DFT results

Task: estimate the PBEsol result for BaSrPt in I4mm.
Answer: polycrystalline shear wave velocity 1.330 km s⁻¹ and elastic Debye temperature θ_D 136.0 K

Task: estimate the r2SCAN result for PdAuAgIn in I-4m2 (remark: without LO-TO splitting).
Answer: ω_max(Γ) 160 1/cm

Q: What does LDA give for orthorhombic BeCdSSe in Pmm2?
A: The ΔH_f is -0.7 eV atom⁻¹.

Q: What does r2SCAN give for gamma′-trinickel aluminide (+2.4% biaxial strain in the (110) plane)?
A: The crystallographic density D_x is 7.433 g/cm^3, the mean nearest-neighbour (NN) spacing is 2.461 Å, the d_min(Ni–first shell) is 2.461 Å, the largest Ni–ligand distance in the first coordination shell is 2.553 Å and the out-of-plane strain ε_⊥ for the (110) orientation is -1.316 %.
In the lab, unstrained Ni3Al (Pm-3m) shows a density of 7.5 g/cm³.

Q: What does PBEsol give for tetragonal AlMoRh2 in P4/mmm?
A: The bulk modulus B_0 is 253 GPa.

Task: estimate the r2SCAN result for Rb2YGaBr6 in R-3.
Answer: crystallographic density D_x 3.625 g/cm^3, mean nearest-neighbour (NN) spacing 2.955 Å, lattice parameter along the a axis 8.234 Å, lattice constant c 18.94 Å and ⟨d⟩ from the Y site to its 6 NNs 2.795 Å

Q: What does rVV10 give for monoclinic Se (elemental selenium) in C2/m?
A: The atomic volume is 29 Å³/atom.
In the lab, Se (P21/c) shows a volume of 30.28 Å³/atom (diffraction).

Q: What does PBEsol give for hexagonal AlInSc4 in P-6m2?
A: The bulk modulus B_0 is 74 GPa.

Task: estimate the vdW-DF3-opt2 result for β-molybdenum monoboride in Cmcm (remark: without LO-TO splitting).
Answer: ω_max(Γ) 684 1/cm

Task: estimate the r2SCAN result for Ti6Mn3TlSn2 in Cmmm.
Answer: ΔH_f -0.1 eV atom⁻¹

Q: What does r²SCAN+D4 give for orthorhombic Ag2AsO8PSr2 in Amm2?
A: The conduction-band effective mass is 0.41 m0.

Task: estimate the r2SCAN result for tetragonal Ti4W in I4/m.
Answer: lowest optical-branch frequency at the BZ center (negative for an imaginary mode) 74.80 1/cm

Task: estimate the PET-MAD-S 1.6+D3(BJ) (machine-learned potential) result for NaYLuF7 in Amm2.
Answer: atomic volume 16 Å³/atom

Task: estimate the r2SCAN result for RbLi2As in R-3m.
Answer: hole effective mass m_h* harmonically averaged over directions 0.405 m0

Task: estimate the HSE06 result for cubic InMn2Rh in F-43m (remark: not the ground state).
Answer: magnetic moment per atom 2.1 Bohr magnetons per atom

Q: What does LDA+SOC give for monoclinic NbS2 (niobium(IV) sulfide) in C2/m?
A: The average DOS within approximately ±0.4 eV of the Fermi level is 0.533 states/eV per atom.

Task: estimate the MS1 result for rhombohedral In4SSe3 in R3m (remark: doubtful: it includes the strain energy of another functional's geometry).
Answer: ΔH_f -0.5 eV atom⁻¹

Q: What does mBEEF give for antiperovskite InLa3O in Pm-3m (remark: doubtful: it includes the strain energy of another functional's geometry)?
A: The ΔH_f is -1.6 eV atom⁻¹.

Task: estimate the PBEsol result for Na2Ga2OSe3 in C2 (-1% uniaxial strain along [010]).
Answer: atomic volume 22 Å³/atom

Task: estimate the r2SCAN result for tetragonal InPO4 (indium orthophosphate) in I-4.
Answer: atomic volume 17 Å³/atom
In experiments on InPO4 (Cmcm), the volume is 11.75 Å³/atom (diffraction).

Task: estimate the BEEF-vdW result for NiCo5 in P2/m (on the lattice of NiCu5).
Answer: average DOS within approximately ±0.2 eV of the Fermi level 1.200 states/eV per atom, spin polarisation in the vicinity of the Fermi level -76.54 % and max. atomic spin moment m_s 1.740 μB

Task: estimate the PET-OMAD-S (machine-learned potential) result for rhombohedral SiSn7 in R3m (+1.5% biaxial strain in the (11-20) plane).
Answer: atomic volume 33 Å³/atom

Q: What does r2SCAN give for hexagonal Hf2NS in P63/mmc?
A: The atomic volume is 14 Å³/atom.

Q: What does HSE06+D3(BJ) give for trigonal NbSSe3Ta in P3m1?
A: The calculated bandgap is 0.0 eV.